Calculated properties

* (110) Cs$_{2}$NaTiF$_{6}$ surface in No. 225, d$_{slab}$ = 6.2 Å: HSE06 total magnetic moment per atom 0.1 Bohr magnetons per atom
* (100) BaLaFeO$_{4}$ surface in No. 107, d$_{slab}$ = 3.8 Å: HSE06 total magnetic moment per atom 0.7 Bohr magnetons per atom
* NpCuPO in No. 129: HISS total magnetic moment per atom 0.8 Bohr magnetons per atom
* (110) MnRhNiGa surface in No. 216, d$_{slab}$ = 4.2 Å: HSE03 total magnetic moment per atom 1.4 Bohr magnetons per atom
* (110) MnNiSn surface in No. 216, d$_{slab}$ = 4.1 Å: PBEsol total magnetic moment per atom 1.3 Bohr magnetons per atom
* VNi in Pmma: N12 total magnetic moment per atom 0.0 Bohr magnetons per atom
* copper(II) tetracyanoborate (CuB2C8N8) in No. 12: r²SCAN+D3(BJ)-ATM total magnetic moment per atom 0.1 Bohr magnetons per atom
* FeCo$_{5}$, (010)-oriented film, film thickness ~10 Å: PBEsol total magnetic moment per atom 1.8 Bohr magnetons per atom
* Mn6FeCo5 in Immm: HISS total magnetic moment per atom 2.7 Bohr magnetons per atom
* Sc$_{5}$Co$_{4}$Ga in No. 123: r2SCAN (remark: doubtful) total magnetic moment per atom 0.2 Bohr magnetons per atom
* Co$_{2}$B in No. 140: PBEsol+SOC total magnetic moment per atom 0.6 Bohr magnetons per atom; vs experiment: net moment = 0.54 μB/atom (at a low temperature, by magnetometry, on a single crystal)
* (10-10) Nb$_{2}$FeGa$_{3}$ surface in No. 194, d$_{slab}$ = 8.7 Å: SOGGA (remark: doubtful) total magnetic moment per atom 0.0 Bohr magnetons per atom
* HfZrTaTiO$_{8}$ in No. 3: PBEsol total magnetic moment per atom 0.1 Bohr magnetons per atom
* Mn$_{2}$FePtNiPd$_{7}$ in No. 8: HSE12s total magnetic moment per atom 1.3 Bohr magnetons per atom
* MnFe$_{2}$MgN in No. 123: r2SCAN total magnetic moment per atom 1.6 Bohr magnetons per atom
* Fe4ZnGa in C2/m, (110) surface, 3.5 Å film: BEEF-vdW total magnetic moment per atom 1.8 Bohr magnetons per atom